Q: What does evGW@r2SCAN give for PbH4 [C2/c] (at a pressure of 2 GPa)?
A: The theoretical minimum direct energy gap is 6.512 eV.

Q: What does GW (G₀W₀@HSE06) give for Ca3YNP2 [Immm] (+0.75% [001] uniaxial strain)?
A: The theoretical minimum direct energy gap is 1.986 eV.

Task: estimate the r2SCAN0+SOC result for In2O6BrCl [R3m].
Answer: theoretical band gap 5.07 eV

Task: estimate the r2SCAN result for Ru3Si2B2 [Cmmm].
Answer: near-Fermi-level density of states (DOS, window half-width ≈ 0.2 eV) 0.287 states/eV per atom

Q: What does HSE06 give for In2Ga2As3Sb [Fmm2] (remark: doubtful: it includes the strain energy of another functional's geometry)?
A: The ΔEf is -0.34 eV/atom.

Q: What does PBEsol give for Nb3W5 [Im-3m]?
A: The near-Fermi-level density of states (DOS, window half-width ≈ 0.2 eV) is 0.465 states/eV per atom, the G_Hill is 112.2 GPa, the Young's modulus E in the Hill approximation is 295.6 GPa, the elastic stiffness c11 is 456.8 GPa, the elastic stiffness c12 is 176.4 GPa and the elastic stiffness c44 is 96.64 GPa.

Task: estimate the HSE06 result for Tl2WBr6 [Fm-3m] (biaxial ε∥ = -1%, (111) plane) (remark: doubtful: the cell isn't fully relaxed).
Answer: atomic volume 31.3 A^3/atom

Task: estimate the MACE-MPA-0+D3(BJ) (machine-learned potential) result for LuAlH6 [R-3m] (at a pressure of 8 GPa).
Answer: atomic volume 7.1 A^3/atom

Q: What does r2SCAN+rVV10 give for CeCoSi [P4/nmm] (-0.75% uniaxial strain along [001])?
A: The theoretical band gap is 0.00 eV.
As measured, unstrained CeCoSi (P4/nmm) has a band gap of 0 eV (a metal, no gap).

Q: What does PBEsol give for ZrTi2VC4 [C2/m] (-1.2% biaxial strain in the (001) plane) (remark: doubtful: the average over energy may be far from the value at the Fermi level itself, and can even change the other way)?
A: The near-Fermi-level density of states (DOS, window half-width ≈ 0.2 eV) is 0.280 states/eV per atom.

Q: What does HSE12s give for Ta4Ru2NiAl9 [P4mm]?
A: The atomic volume is 15.1 A^3/atom.

Task: estimate the PET-OMat-S (machine-learned potential) result for Ta4Pt5 [I4/mmm].
Answer: lowest Γ-point phonon frequency excluding acoustic modes (imaginary reported as negative) 66.89 cm^-1

Task: estimate the WC result for MgZn5S6 [C222] (-3% uniaxial strain along [001]).
Answer: effective mass of electrons 0.18 m₀

Q: What does PBEsol give for Pt5Ru [Cmmm]?
A: The lowest Γ-point phonon frequency excluding acoustic modes (imaginary reported as negative) is 102.8 cm^-1, the R at 589 nm is 75.86 %, the real part of the complex refractive index at 589 nm is 2.386, the real part of the complex refractive index at 193 nm is 1.148 and the optical constant k at λ = 193 nm is 1.467.

Q: What does r2SCAN give for MoIrNi [P2_1/m] (biaxial ε∥ = -1.5%, (001) plane)?
A: The near-Fermi-level density of states (DOS, window half-width ≈ 0.2 eV) is 0.714 states/eV per atom, the strain energy Es is 7.943 meV per atom and the mean biaxial stress (tension positive) is -6.368 GPa.

Q: What does r2SCAN give for Al4PBiSb2 [I-42m]?
A: The theoretical band gap is 0.97 eV.

Q: What does TPSS give for Sr2SH2 [P-3m1]?
A: The theoretical band gap is 2.23 eV.

Task: estimate the PBEsol+DMFT result for Ta7Co [Pm-3].
Answer: largest lasting magnetic moment of any d shell in the paramagnetic regime 0.188 μB, max. instantaneous d moment 1.551 μB and quasiparticle mass enhancement 1.061

Q: What does TASK give for CI4 [I-42m]?
A: The hole effective mass mh* harmonically averaged over directions is 1.470 m₀.

Task: estimate the r2SCAN+rVV10 result for C14H6Mn2O6 [P-1] (at a pressure of 1.5 GPa) (remark: doubtful).
Answer: hole effective mass mh* harmonically averaged over directions 9.294 m₀

Q: What does rMS-RPBEl give for Ta3SnO8 [P2]?
A: The near-Fermi-level density of states (DOS, window half-width ≈ 0.4 eV) is 0.371 states/eV per atom.

Q: What does SevenNet-l3i5 (machine-learned potential) give for Bi2TeO6 [Aea2] (+1.5% biaxial strain in the (001) plane)?
A: The strain energy Es is 4.066 meV per atom and the mean biaxial stress (tension positive) is 3.019 GPa.

Q: What does MS0 give for CsInI3 [R-3]?
A: The atomic volume is 45.9 A^3/atom.

Q: What does HSE06 give for Ag2CdSnTe4 [I-42m] (+2% axial strain along [001] at fixed cross-section)?
A: The theoretical band gap is 0.53 eV.

Q: What does HSE06+D3 give for HgGaCl4 [P-1] (-1.2% uniaxial strain along [100])?
A: The maximum first-shell Hg–neighbour separation r_max is 2.574 angstrom and the mean lateral strain ε_lat is 0.270 %.

Task: estimate the PET-OMAD-S+D3(BJ) (machine-learned potential) result for Ga4PAs3 [Amm2].
Answer: bulk modulus 74 GPa

Task: estimate the r2SCAN result for MgSnN2 [R-3m].
Answer: theoretical band gap 2.48 eV
Measurements on MgSnN2 (alloy, Fm-3m) find a band gap of 2.3 eV.

Q: What does PET-OMat-S (machine-learned potential) give for FePdNi [Ama2]?
A: The G_Hill is 44.21 GPa, the Young's modulus E in the Hill approximation is 121.4 GPa, the energy relative to the Amm2 phase is 7.63 meV per atom, the Poisson's ratio (Voigt–Reuss–Hill average) is 0.373, the polycrystalline P-wave velocity is 4.789 km s⁻¹ and the vt (polycrystal) is 2.156 km s⁻¹.

Q: What does r2SCAN give for ZrTiMoCo [P4mm]?
A: The magnetic moment is 0.14 μB per atom.

Task: estimate the r2SCAN result for Zr2C [P-3m1].
Answer: a 3.331 angstrom, c-axis lattice parameter 5.452 angstrom, density ρ 6.164 g/cc and mean nearest-neighbour (NN) spacing 2.303 angstrom

Task: estimate the PBEsol result for TaPt6Sn [P4/mmm] (biaxial ε∥ = -1.5%, (001) plane).
Answer: near-Fermi-level density of states (DOS, window half-width ≈ 0.2 eV) 0.561 states/eV per atom, strain energy Es 8.117 meV per atom and mean biaxial stress (tension positive) -5.554 GPa

Q: What does AM05 give for Na2In2S3Te [C2] (at the lattice parameters of Ag2In2S3Te)?
A: The effective mass of electrons is 0.25 m₀.